Computed values

Formula & Space group & Case & Functional & Remark & Result & experiment \\
\hline
(001) orthorhombic VCr₃ surface & Cmcm & slab thickness = 4.0 Å & r2SCAN meta-GGA & - & mean density of states in a window of roughly ±0.2 eV centred on EF 1.301 states/eV per atom & - \\
trigonal CaZn₂O₃ & P3m1 & Fe substituting for Zn (FeZn) (site 2 of 2), 1 out of 8 & DFT (PBEsol) & - & substitution energy 1.37 eV & - \\
tetragonal La₂InGe₂ & P4/mbm & - & PBEsol+SOC & - & mean density of states in a window of roughly ±0.4 eV centred on EF 0.482 states/eV per atom & - \\
tetragonal La₃Al₂ & P4/mbm & - & DFT-LDA & - & mean density of states in a window of roughly ±0.4 eV centred on EF 1.391 states/eV per atom & - \\
hexagonal HfN (hafnium nitride) & P6₃/mmc & - & HISS & - & mean density of states in a window of roughly ±0.4 eV centred on EF 0.087 states/eV per atom & - \\
(100) tetragonal UCu₂Si₂ surface & I4/mmm & slab thickness = 7.8 Å & DFT (PBEsol) & doubtful & mean density of states in a window of roughly ±0.2 eV centred on EF 1.560 states/eV per atom; spin polarisation in the vicinity of the Fermi level 63.94 % & - \\
monoclinic Sn₅Se₅S & C2/m & - & r2SCAN meta-GGA & - & mean density of states in a window of roughly ±0.4 eV centred on EF 0.383 states/eV per atom & - \\
chalcopyrite magnesium silicon arsenide & - & Au substituting for Si (AuSi), 10% Au doping & DSH & doubtful & calculated widest DOS gap near the Fermi level EF 0.949 eV; net spin magnetization integrated over the cell 3 μ_B; largest on-site spin moment 0.275 μ_B & undoped MgSiAs2 (I-42d): band gap = 1.83 eV \\
Ta2WMo & Fm-3m & V substituting for Mo, 1 in 8 & optB88-vdW & doubtful: it includes the strain energy of another functional's geometry & substitution energy 0.36 eV & - \\
triclinic In₅Ga₂As₇ & P1 & neutral In on the As site (InAs) (site 4 of 7), 28-atom simulation cell & HSE06 hybrid DFT & doubtful: the run may have ended in a false, metastable or unconverged electronic or spin state & calculated gap between the highest occupied and lowest unoccupied levels 0.000 eV; net spin magnetization integrated over the cell 0.000 μ_B; largest on-site spin moment 0.000 μ_B & - \\
(100) orthorhombic BaMg₂O₃ surface & Immm & slab thickness = 8.9 Å & HISS & - & calculated VBM–CBM gap 4.20 eV & - \\
(010) monoclinic GaAlN₂ surface & Cm & slab thickness = 4.7 Å & HSE06@PBE & - & VBM depth below vacuum 6.29 eV & - \\
Cd5STe4 & Cm & - & r2SCAN meta-GGA & - & volume per atom 33.0 Å³/atom & - \\
M'-yttrium tantalate & P2/c & Ir substituting for Y (IrY), 1 out of 4 & DFT (PBEsol) & - & calculated widest DOS gap near the Fermi level EF 1.822 eV; calculated gap between the highest occupied and lowest unoccupied levels 1.822 eV & YTaO4 (P2/c): optical gap = 5.1 eV (at an unstated temperature, from absorption and luminescence, on a powder) \\
(112̄0) rhombohedral In₃GaP₂Sb₂ surface & R3m & slab thickness = 10.8 Å & r2SCAN meta-GGA & - & γ_surf 0.51 J m⁻² & - \\
(100) tetragonal ScPtIn₂ surface & I4/mmm & slab thickness = 4.5 Å & HSE06 hybrid DFT & - & work function φ 3.94 eV & - \\
tetragonal Pd₈In₂Bi & P4/mmm & neutral In vacancy (VIn), relative to the pure elements, supercell of 33 atoms & MACE-MPA-0 (machine-learned potential) & - & E_form 3.21 eV & - \\
Rb2AgAuH6 & I4/mmm & (100) surface, 11.7 Å film & DFT-LDA & - & calculated VBM–CBM gap 2.56 eV & - \\
zinc-blende SiGe & F4̄3m & H substituting for Ge (HGe), 1 out of 27 & DFT (PBEsol) & doubtful & substitution energy 2.42 eV & - \\
(110) cubic LaScAgGa surface & F4̄3m & slab thickness = 5.1 Å & PET-MAD-S 1.6 (machine-learned potential) & - & γ_surf 0.87 J m⁻² & - \\
triclinic Sn₂S₃Te & P1 & neutral S vacancy (VS) (site 2 of 6), relative to the pure elements, supercell of 24 atoms & r²SCAN+rVV10 & doubtful: it includes the strain energy of another functional's geometry & E_form 1.98 eV & - \\
(100) tetragonal FeIr₂Rh surface & I4/mmm & slab thickness = 5.7 Å & TM & doubtful: it includes the strain energy of another functional's geometry & γ_surf 3.34 J m⁻² & - \\
tetragonal Sc₄AgZn₅ & P4/mmm & neutral Zn vacancy (VZn) (site 2 of 3), 40-atom simulation cell & r2SCAN meta-GGA & - & mean density of states in a window of roughly ±0.4 eV centred on EF 0.673 states/eV per atom & - \\
(100) tetragonal BaSr₃Pd surface & I4mm & slab thickness = 12.1 Å & DFT (PBEsol) & - & calculated VBM–CBM gap 0.00 eV & - \\
rhombohedral Bi₂S₂Se & R3̄m & - & HSE06+D3 & - & cell length a 4.054 Å; lattice parameter c 28.85 Å; D_calc 6.806 g/cm^3; ⟨dNN⟩ 2.787 Å; average spacing between neighboring layers 9.618 Å & - \\
hexagonal InBiO₂ & P6₃/mmc & - & HSE06 hybrid DFT & - & mean density of states in a window of roughly ±0.2 eV centred on EF 0.123 states/eV per atom & - \\
Ca2Au3InAl2Ga2 & I212121 & - & PET-OMat-S (machine-learned potential) & - & isotropic shear modulus μ (Hill approximation) 19.65 GPa; VRH-averaged elastic modulus E 53.82 GPa; ω_max(Γ) of the simulation cell 320.0 cm^-1; excess enthalpy over a mechanical mixture of P4̄m2 Ca₂Au₃InGa₄ and P4̄m2 Ca₂Au₃InAl₄ 0.349 meV per atom; ν (Hill average) 0.369; aggregate compressional wave velocity VP 3.529 km/s & - \\
monoclinic Ca₂AuGe₂ & C2/m & Ta substituting for Ca (TaCa) (11-fold site), 1 out of 12 & BEEF-vdW & - & mean density of states in a window of roughly ±0.4 eV centred on EF 0.312 states/eV per atom & - \\
Ca3Mg2Al & - & (110) film, about 11 Å thick, with Sr for the outermost Ca & DFT (PBEsol) & - & mean density of states in a window of roughly ±0.2 eV centred on EF 0.838 states/eV per atom & - \\
trigonal In₂TeSe & P3̄m1 & two-dimensional structure, 1-layer & DFT-LDA & - & calculated minimum vertical band gap 1.080 eV & - \\
cubic Ti₆Al₂C & Fm3̄m & - & SevenNet-0 (machine-learned potential) & - & volume per atom 15.5 Å³/atom & - \\
tetragonal Ti₃Cu₄In & P4/mmm & neutral Ti vacancy (VTi) (site 1 of 3), 32-atom simulation cell & r2SCAN meta-GGA & - & mean radial displacement of the defect's first coordination shell (positive outward) -0.192 Å; largest host-atom relaxation distance 0.192 Å & - \\